Simulation summary

1. FLuSe in Cmcm: r2SCAN+D4 energy of formation -3.12 eV per atom
2. Ba₅Si₃ in I4/mcm: r2SCAN+rVV10 calculated band gap 0.00 eV
3. RhScZn₂ in Fm3̄m: PBE density 7.45 g/cm³, energy above competing phases 71 meV/atom, cohesive energy 3.50 eV/atom, states at Fermi level 0.80 per eV per atom
4. Zr3N2I4 in P3m1: HSE06 calculated band gap 0.00 eV
5. BaPdH3 in Pm-3m: r²SCAN states at Fermi level 0.148 per eV per atom
6. Nb7Ru in Im-3m: PBEsol with the coupling to phonons Sommerfeld coefficient γ 25.95 mJ/(mol K²)
7. ordered CuTe₀.₆Se₀.₄ in Pmmn: r2SCAN+rVV10, for the best-conducting or the mean polarisation (remark: above a zero of ε1 at 1.95 eV that is too damped to count) energy of the lowest plasmon for the best-conducting or the mean polarisation 17.72 eV
8. CaLi₄S₂Se in R3̄m, temperature: 300, bands: hse06, carriers: holes, doping: 19: strained cells' levels (r2SCAN, without spin-orbit coupling) holes' deformation potential 2.8 eV
9. Li4RhGe in Immm: phonons alone in r2SCAN, at 300 K mean free path of electrons at 300 K in r2SCAN 9.6 nm
10. As₂P₃Y in P1̄: r²SCAN density 4.22 g/cm³, cohesive energy 3.95 eV/atom
11. Br₂NiSe₆ in P1̄: the Wannier-Mott model (on r2SCAN's masses and permittivity) radius of the exciton by the Wannier-Mott model 7.3 Å, binding energy of the exciton by the Wannier-Mott model 0.128 eV
12. Ca2ScSbO6 in P21/c: r2SCAN, of the electrons alone, at long wavelengths refractive index 1.972, birefringence 0.013
13. manganese(II) bromide in I4̄2d: r2SCAN+U+rVV10, averaged at 300 K mean hole mass 3.96 mₑ
14. Mg₂PdSi in F4̄3m: r²SCAN net moment 0.00 μB per atom
15. BH₁₀Li₄N₃ in I2₁3: r²SCAN electronic permittivity 2.53, lowest optical vibration at Γ 100 cm⁻¹, highest vibration at Γ, with the longitudinal shift 3497 cm⁻¹, mean frequency of the polar vibrations 276 cm⁻¹
16. HfTiO4 in P2/c: r²SCAN energy of formation -3.54 eV per atom [observed: HfTiO4 (orthorhombic alpha-PbO2 type, disordered, Pbcn): formation enthalpy -2034 kJ/mol (powder, 298 K, oxide-melt solution calorimetry with tabulated oxide enthalpies)]